DFT (PBEsol) gives zinc-blende GaAs in F-43m (external pressure of 4 GPa) a volume of 22.0 Å³/atom. Measurements on GaAs (F-43m) at ambient pressure find a volume of 22.59 Å³/atom (diffraction).

DFT (PBEsol) predicts that TaNbP2 in P-6 has a volume of 17.6 Å³/atom.

MACE-MPA-0 (machine-learned potential) predicts that Pt2Ni2SiGe3 in Pm (-2% (001) biaxial strain) has a volume of 14.7 Å³/atom.

r2SCAN+D3(BJ) predicts that Na2LiSbO4 in P-6m2 (-0.5% (0001) biaxial strain) has a volume of 12.4 Å³/atom.

HSE06@PBE gives Li8SrMgB4O12 in P2/m a calculated band gap of 6.27 eV.

CHGNet 0.3.0 (machine-learned potential) gives Pb3Ti3WO12 in R3 an elastic constant C44 of 10.92 GPa, a Poisson's ratio (Hill average) of 0.409, a longitudinal speed of sound in a polycrystal of 2.909 km/s, a transverse speed of sound in a polycrystal of 1.141 km/s and an elastic Debye temperature of 145.9 K.

AM05 predicts that Fe7Pt8Co in Cmmm has a net magnetic moment of 1.56 μB/atom.

r2SCAN meta-GGA predicts that Pb2SnTiO6 in P4mm (+2% (001) biaxial strain) has a volume of 13.5 Å³/atom.

optB88-vdW predicts that Pb5S2SeTe2 in I4mm has a formation energy of -0.55 eV/atom.

r2SCAN meta-GGA predicts that InGaN2 in P3m1 has a hole mass (harmonic mean over directions) of 0.244 m_e.

WC predicts that InBN2 in P3m1 (in the unit cell of GaBN2) has a mean electron effective mass of 0.30 m_e.

PET-MAD-S 1.6 (machine-learned potential) gives InGaAl3As5 in R3m (remark: without LO-TO splitting) a highest zone-center phonon frequency of 380 cm-1.

r2SCAN+D3(BJ) gives CdSnAs2 in R-3m a density of states within about 0.2 eV of the Fermi level of 0.520 states/eV per atom and a mean Fermi velocity of 7.689 10⁵ m/s.

DFT (PBEsol) predicts that LiCo2O4 in Imma has a volume of 9.0 Å³/atom.

DFT (PBEsol) predicts that TaCrSiC in P-3m1 (external pressure of 15 GPa) has a density of states within about 0.2 eV of the Fermi level of 0.667 states/eV per atom.

SevenNet-0 (machine-learned potential) predicts that KCuVN2 in P-4m2 (uniaxial strain ∥ [110]: +1%) has an energy relative to the unstrained cell of 0.610 meV/atom and a uniaxial stress, positive in tension of 1.289 GPa.

DFT (PBEsol) predicts that AlGaHfMoO8 in Cm (-1.2% (010) biaxial strain) (remark: doubtful) has a mean electron effective mass of 1.49 m_e.

MACE-MPA-0 (machine-learned potential) gives WMoGeSi3 in Amm2 (+2% uniaxial strain along [100]) an energy relative to the unstrained cell of 8.319 meV/atom and a uniaxial stress, positive in tension of 9.411 GPa.

PET-OMat-S (machine-learned potential) predicts that Fe3NiB2 in Cmcm has a formation energy of -0.28 eV/atom.

PBE+D3(BJ) gives InGa3Se4 in P3m1 a hole mass (harmonic mean over directions) of 0.171 m_e, a shear modulus (Hill average) of 18.00 GPa, a Young's modulus (Hill average) of 45.07 GPa, an elastic constant C11 of 83.73 GPa and an elastic constant C12 of 24.49 GPa.

PET-OMAD-S+D3(BJ) (machine-learned potential) predicts that trigonal Te in P3121 (+2.4% biaxial strain in the (0001) plane) (remark: doubtful: it relaxed to a cell whose proportions differ from the given one's by over 8%; without LO-TO splitting) has a highest zone-center phonon frequency of 107 cm-1. As measured, unstrained Te (P3221) has a highest zone-centre phonon of 141 cm⁻¹ (Raman at room temperature).

DFT (PBEsol) predicts that Ir6TiSi2 in P-6 (at 9 GPa) has a volume of 13.8 Å³/atom.

DFT (PBE) predicts that Ga5PAs4 in R3m has a volume of 23.1 Å³/atom.

PBE+D3 predicts that In2NAs in P3m1 (-0.5% (0001) biaxial strain) has a volume of 21.9 Å³/atom.